Relaxed structures from a DFT study of Li on Nb's site in Nb2O5 (C2/c)

They can include metastable forms and reference structures, such as a clean host or a free molecule. Learned potentials proposed many of the starting structures, and made any amorphous part.

A periodic cell (LiNb19O50, charge -3, net moment 1 μB), relaxed in DD-RSH-CAM with forces of up to 0.19 eV/Å left:
70
Lattice="6.3972 -7.3394 0.0298 -7.8231 -2.4465 5.3619 -4.9713 -7.3394 -5.4214" pbc="T T T"
Nb -0.631 -13.549 -4.085
Nb -3.524 -11.041 -4.058
O -5.457 -6.871 -4.02
Li -3.571 -6.184 -3.908
O -1.756 -15.041 -3.357
O -1.749 -10.115 -3.421
O 2.138 -11.909 -2.777
O -4.22 -9.515 -2.815
O -0.766 -12.469 -2.593
O -7.139 -10.045 -2.617
O -0.776 -7.596 -2.616
O -3.254 -11.881 -2.047
O 3.177 -9.428 -2.02
O -3.227 -7.038 -1.913
Nb -4.227 -13.437 -1.369
Nb -1.408 -11.025 -1.424
Nb 2.158 -10.999 -1.356
Nb -7.815 -8.523 -1.423
O -6.047 -7.91 -1.357
Nb -1.516 -6.105 -1.412
O -6.023 -12.884 -1.341
O 0.351 -10.333 -1.348
Nb -4.21 -8.528 -1.348
Nb 2.114 -6.079 -1.3
O 0.345 -5.514 -1.345
O -8.781 -11.97 -0.775
O -2.488 -14.37 -0.678
O -2.448 -9.451 -0.694
O -2.446 -4.555 -0.681
O 3.949 -7.013 -0.649
O -4.842 -14.949 -0.222
O -4.924 -10.018 -0.101
O 1.491 -7.614 -0.107
O -4.927 -5.126 -0.107
O 1.442 -2.712 -0.112
O -7.82 -9.52 0.036
O -7.858 -14.458 0.066
O -1.455 -11.961 0.062
O -1.454 -7.062 0.097
O -1.484 -2.19 0.078
O -10.207 -10.28 0.489
O 2.351 -5.193 0.643
O -3.94 -12.525 0.668
O -3.96 -7.638 0.702
O -3.942 -2.746 0.729
Nb -8.638 -11.004 1.248
O -6.746 -11.633 1.266
Nb -2.161 -8.591 1.29
O -6.756 -6.721 1.307
Nb -8.609 -6.143 1.316
Nb -2.17 -3.699 1.328
Nb -5 -11.036 1.353
O -0.354 -9.183 1.354
Nb 1.461 -8.577 1.392
Nb -4.988 -6.107 1.373
O -0.375 -4.285 1.358
O -3.143 -10.075 2.013
O -3.117 -5.218 1.999
O -9.406 -7.585 2.068
O 0.775 -7.032 2.537
O -5.646 -9.537 2.59
O -5.588 -4.657 2.615
O -2.168 -7.597 2.768
O -8.563 -5.084 2.756
O -4.659 -7.036 3.365
O -4.672 -2.113 3.354
Nb -2.884 -10.978 4.005
O -1.074 -10.359 4.03
Nb -2.877 -6.135 4.013
Nb -5.684 -3.588 4.098

A periodic cell (LiNb19O50, charge +2), relaxed in HSE06 with forces of up to 0.56 eV/Å left:
70
Lattice="6.3972 -7.3394 0.0298 -7.8231 -2.4465 5.3619 -4.9713 -7.3394 -5.4214" pbc="T T T"
O 1.46 -13.769 -4.142
Nb -1.055 -13.339 -4.1
Nb -3.561 -10.77 -4.011
Li -2.764 -6.719 -3.642
O -1.744 -14.971 -3.356
O -1.714 -10.151 -3.408
O -4.228 -9.363 -2.896
O -0.874 -7.554 -2.654
O -0.717 -12.485 -2.578
O -7.128 -10.016 -2.572
O -3.234 -11.796 -2.033
O 3.121 -9.544 -2.003
O -3.283 -6.944 -1.842
O 0.462 -10.369 -1.392
Nb -7.817 -8.515 -1.405
O -6.038 -7.826 -1.385
Nb 2.127 -6.104 -1.366
Nb -4.129 -13.213 -1.291
O -5.994 -12.896 -1.255
Nb -1.38 -10.928 -1.343
Nb -4.247 -8.422 -1.278
Nb -1.458 -6.065 -1.316
O 0.354 -5.465 -1.332
Nb 2.211 -10.77 -0.877
O -8.778 -11.938 -0.818
O -2.555 -14.346 -0.665
O -2.421 -9.434 -0.717
O 3.936 -7.025 -0.642
O -2.465 -4.51 -0.621
O -4.923 -5.171 -0.182
O 1.409 -2.77 -0.22
O -4.959 -15.253 -0.061
O -4.925 -10.071 -0.15
O 1.445 -7.572 -0.062
O -7.958 -14.451 0.047
O -1.484 -11.953 0.081
O -7.809 -9.488 0.075
O -1.481 -2.191 0.139
O -1.444 -7.059 0.156
O -10.195 -10.374 0.465
O -5.916 -15.117 0.724
O -4 -12.635 0.669
O -3.966 -7.696 0.696
O 2.348 -5.205 0.768
O -4.009 -2.717 0.757
Nb -8.551 -11.041 1.247
O -6.739 -11.729 1.264
Nb -5.003 -11.033 1.344
O -0.387 -9.25 1.342
Nb -2.218 -8.612 1.335
O -6.768 -6.792 1.299
Nb -8.598 -6.192 1.364
Nb -5.027 -6.101 1.375
Nb -2.042 -3.732 1.403
Nb 1.278 -8.402 1.515
O -0.305 -4.35 1.469
O -3.202 -10.129 2.035
O -3.088 -5.23 2.002
O -9.56 -7.576 2.093
O -5.73 -9.575 2.544
O -5.592 -4.642 2.535
O 0.683 -7.018 2.673
O -2.149 -7.635 2.816
O -8.554 -5.091 2.782
O -4.679 -7.049 3.334
O -4.684 -2.067 3.357
Nb -2.844 -10.982 4.032
Nb -2.857 -6.088 3.976
O -1.075 -10.309 4.099
Nb -5.655 -3.581 4.059

A periodic cell (LiNb19O50, net moment 2 μB), relaxed in HSE06 with forces of up to 0.18 eV/Å left:
70
Lattice="6.3972 -7.3394 0.0298 -7.8231 -2.4465 5.3619 -4.9713 -7.3394 -5.4214" pbc="T T T"
O 1.091 -13.932 -4.289
Nb -0.899 -13.398 -4.088
Nb -3.581 -10.934 -4.06
Li -3.335 -6.09 -3.611
O -1.711 -14.99 -3.362
O -1.709 -10.102 -3.413
O -4.203 -9.462 -2.88
O 2.169 -11.904 -2.814
O -0.745 -12.47 -2.58
O -7.136 -10.042 -2.569
O -0.701 -7.628 -2.568
O -3.247 -11.827 -2.103
O 3.206 -9.425 -2.022
O -3.199 -7.026 -1.886
Nb -4.111 -13.292 -1.398
Nb 2.22 -11.012 -1.365
Nb -1.351 -10.915 -1.353
Nb -7.819 -8.545 -1.399
O -6.046 -7.888 -1.374
Nb -1.417 -6.086 -1.362
Nb 2.171 -6.095 -1.381
O -5.962 -12.93 -1.275
O 0.396 -10.297 -1.315
Nb -4.202 -8.483 -1.346
O 0.392 -5.454 -1.32
O -8.774 -11.897 -0.796
O -2.568 -14.398 -0.672
O -2.426 -9.436 -0.709
O 3.946 -6.987 -0.696
O -2.406 -4.535 -0.674
O -4.904 -10.081 -0.165
O -4.903 -5.165 -0.155
O 1.489 -7.588 -0.107
O 1.487 -2.637 -0.139
O -7.973 -14.346 0.108
O -1.471 -11.978 0.053
O -7.918 -9.514 0.104
O -1.416 -7.06 0.144
O -1.438 -2.142 0.123
O -5.933 -15.781 0.248
O -3.971 -12.656 0.635
O -10.248 -10.224 0.562
O -3.942 -7.693 0.676
O 2.406 -5.199 0.716
O -3.92 -2.742 0.743
O -6.691 -11.71 1.291
Nb -8.474 -11.077 1.324
Nb -4.908 -11.055 1.324
O -0.343 -9.24 1.335
Nb -2.144 -8.583 1.32
O -6.736 -6.799 1.272
Nb -8.571 -6.2 1.331
Nb -4.969 -6.156 1.321
Nb -2.188 -3.681 1.337
Nb 1.428 -8.577 1.371
O -0.355 -4.291 1.351
O -3.151 -10.115 1.963
O -3.105 -5.221 1.993
O -9.415 -7.654 2.063
O -5.668 -9.535 2.506
O -5.617 -4.644 2.502
O 0.769 -7.082 2.63
O -2.161 -7.614 2.81
O -8.55 -5.126 2.759
O -4.655 -7.012 3.341
O -4.665 -2.096 3.37
Nb -2.873 -10.982 4.008
O -1.052 -10.368 3.962
Nb -2.843 -6.086 4.022
Nb -5.661 -3.627 3.966

A periodic cell (LiNb19O50, charge +2), relaxed in DD-RSH-CAM with forces of up to 0.46 eV/Å left:
70
Lattice="6.3972 -7.3394 0.0298 -7.8231 -2.4465 5.3619 -4.9713 -7.3394 -5.4214" pbc="T T T"
O 1.422 -13.772 -4.146
Nb -1.066 -13.335 -4.112
Nb -3.548 -10.768 -3.999
Li -2.805 -6.723 -3.651
O -1.715 -10.127 -3.403
O -1.75 -14.939 -3.34
O -4.214 -9.382 -2.864
O -0.854 -7.558 -2.656
O -0.722 -12.46 -2.615
O -7.145 -9.992 -2.607
O -3.23 -11.808 -2.051
O 3.112 -9.548 -2.006
O -3.263 -6.976 -1.848
Nb -1.376 -10.931 -1.35
O 0.465 -10.398 -1.37
Nb -7.817 -8.523 -1.416
O -6.033 -7.866 -1.379
Nb 2.127 -6.112 -1.364
Nb -4.118 -13.213 -1.292
O -5.983 -12.912 -1.259
Nb -4.239 -8.439 -1.27
Nb -1.463 -6.084 -1.326
O 0.353 -5.503 -1.338
Nb 2.224 -10.77 -0.868
O -8.774 -11.957 -0.808
O -2.569 -14.356 -0.656
O -2.416 -9.448 -0.707
O 3.945 -7.033 -0.638
O -2.471 -4.523 -0.624
O 1.426 -2.741 -0.182
O -5.049 -15.276 -0.05
O -4.901 -10.067 -0.126
O -4.907 -5.157 -0.133
O -7.937 -14.463 0.026
O -1.497 -11.962 0.05
O 1.462 -7.546 -0.033
O -7.812 -9.488 0.052
O -1.459 -7.056 0.145
O -1.498 -2.207 0.11
O -10.165 -10.356 0.454
O -5.954 -15.156 0.726
O -4.004 -12.637 0.657
O -3.962 -7.689 0.697
O -4.016 -2.697 0.743
O 2.356 -5.185 0.751
Nb -8.549 -11.029 1.245
O -6.729 -11.688 1.254
O -0.397 -9.199 1.345
Nb -2.234 -8.595 1.332
O -6.771 -6.755 1.3
Nb -4.993 -11.029 1.354
Nb -8.61 -6.193 1.352
Nb -5.027 -6.101 1.394
Nb -2.042 -3.727 1.392
Nb 1.275 -8.393 1.525
O -0.305 -4.31 1.474
O -3.196 -10.116 2.047
O -3.072 -5.215 2.019
O -9.536 -7.578 2.097
O -5.707 -9.584 2.559
O -5.573 -4.651 2.562
O 0.697 -7.021 2.686
O -2.166 -7.623 2.805
O -8.589 -5.084 2.754
O -4.686 -7.058 3.335
O -4.686 -2.074 3.346
Nb -2.841 -10.987 4.022
Nb -2.846 -6.091 3.971
O -1.066 -10.355 4.092
Nb -5.641 -3.59 4.065

A periodic cell (LiNb19O50, charge +2), relaxed in DD-RSH-CAM with forces of up to 0.68 eV/Å left:
70
Lattice="6.3972 -7.3394 0.0298 -7.8231 -2.4465 5.3619 -4.9713 -7.3394 -5.4214" pbc="T T T"
O 1.507 -13.738 -4.16
Nb -1.108 -13.324 -4.112
Nb -3.567 -10.76 -3.998
Li -2.733 -6.727 -3.639
O -1.719 -10.137 -3.406
O -1.758 -14.954 -3.342
O -4.218 -9.369 -2.872
O -0.872 -7.555 -2.667
O -0.732 -12.473 -2.609
O -7.148 -9.998 -2.597
O -3.24 -11.806 -2.04
O 3.116 -9.552 -2.009
O -3.276 -6.961 -1.858
Nb -1.382 -10.93 -1.355
O 0.461 -10.401 -1.383
Nb -7.818 -8.519 -1.414
O -6.034 -7.861 -1.379
Nb 2.12 -6.116 -1.369
Nb -4.125 -13.219 -1.291
Nb -4.243 -8.428 -1.268
Nb -1.467 -6.076 -1.322
O 0.348 -5.504 -1.336
O -5.992 -12.939 -1.245
Nb 2.214 -10.774 -0.88
O -8.777 -11.96 -0.809
O -2.552 -14.345 -0.662
O -2.417 -9.444 -0.71
O 3.936 -7.036 -0.631
O -2.474 -4.521 -0.617
O 1.416 -2.752 -0.19
O -4.904 -10.063 -0.128
O -4.91 -5.159 -0.146
O -4.914 -15.261 -0.039
O -8.005 -14.473 0.031
O -7.816 -9.495 0.049
O 1.458 -7.562 -0.04
O -1.493 -11.956 0.051
O -1.46 -7.061 0.14
O -1.501 -2.207 0.112
O -10.172 -10.369 0.455
O -5.86 -15.096 0.742
O -3.998 -12.629 0.657
O -3.964 -7.686 0.689
O -4.016 -2.709 0.74
O 2.307 -5.194 0.763
Nb -8.549 -11.038 1.241
O -6.731 -11.689 1.257
Nb -4.994 -11.031 1.349
O -0.396 -9.21 1.347
Nb -2.231 -8.601 1.333
O -6.768 -6.754 1.298
Nb -8.6 -6.183 1.352
Nb -5.027 -6.097 1.39
Nb -2.052 -3.73 1.404
Nb 1.273 -8.399 1.524
O -0.316 -4.312 1.476
O -3.202 -10.113 2.044
O -3.086 -5.219 2.017
O -9.53 -7.569 2.097
O -5.715 -9.59 2.558
O -5.578 -4.652 2.56
O 0.696 -7.023 2.683
O -2.168 -7.628 2.804
O -8.573 -5.074 2.754
O -4.69 -7.065 3.328
O -4.688 -2.078 3.347
Nb -2.843 -10.986 4.027
Nb -2.86 -6.105 3.985
O -1.07 -10.343 4.108
Nb -5.647 -3.591 4.067

A periodic cell (LiNb19O50, net moment 2 μB), relaxed in DD-RSH-CAM with forces of up to 0.17 eV/Å left:
70
Lattice="6.3972 -7.3394 0.0298 -7.8231 -2.4465 5.3619 -4.9713 -7.3394 -5.4214" pbc="T T T"
O 1.029 -13.96 -4.239
Nb -0.924 -13.391 -4.089
Nb -3.581 -10.922 -4.051
Li -3.339 -6.08 -3.588
O -1.721 -14.976 -3.352
O -1.701 -10.088 -3.411
O -4.184 -9.469 -2.859
O 2.175 -11.906 -2.787
O -0.771 -12.454 -2.598
O -7.15 -10.028 -2.592
O -0.715 -7.618 -2.598
O -3.255 -11.832 -2.113
O 3.212 -9.432 -2.031
O -3.198 -7.037 -1.887
Nb -4.101 -13.294 -1.398
Nb 2.227 -11.011 -1.355
Nb -1.351 -10.915 -1.364
Nb -7.822 -8.556 -1.407
O -6.046 -7.929 -1.362
Nb -1.422 -6.093 -1.372
Nb 2.176 -6.102 -1.381
O -5.955 -12.971 -1.269
O 0.396 -10.325 -1.311
Nb -4.198 -8.488 -1.337
O 0.392 -5.497 -1.327
O -8.764 -11.918 -0.792
O -2.568 -14.401 -0.67
O -2.422 -9.44 -0.705
O 3.938 -6.998 -0.697
O -2.406 -4.545 -0.671
O -4.881 -10.075 -0.146
O 1.503 -7.58 -0.086
O -4.886 -5.153 -0.133
O 1.504 -2.621 -0.116
O -1.485 -11.98 0.026
O -7.975 -14.373 0.083
O -7.924 -9.526 0.08
O -1.427 -7.064 0.123
O -1.456 -2.151 0.094
O -5.973 -15.83 0.32
O -10.227 -10.212 0.539
O -3.966 -12.644 0.626
O -3.939 -7.683 0.667
O 2.401 -5.183 0.706
O -3.92 -2.73 0.74
O -6.681 -11.679 1.294
Nb -8.466 -11.077 1.313
Nb -4.896 -11.049 1.331
O -0.344 -9.203 1.336
Nb -2.147 -8.574 1.309
O -6.733 -6.76 1.269
Nb -8.572 -6.186 1.322
Nb -4.965 -6.15 1.326
O -0.357 -4.245 1.343
Nb -2.198 -3.673 1.328
Nb 1.429 -8.568 1.379
O -3.147 -10.098 1.968
O -3.099 -5.207 1.999
O -9.406 -7.626 2.071
O -5.653 -9.543 2.52
O -5.602 -4.655 2.517
O 0.783 -7.085 2.642
O -8.559 -5.103 2.731
O -2.172 -7.603 2.785
O -4.655 -7.023 3.332
O -4.668 -2.111 3.366
Nb -2.873 -10.981 4
O -1.045 -10.395 3.969
Nb -2.838 -6.099 4.018
Nb -5.658 -3.639 3.967
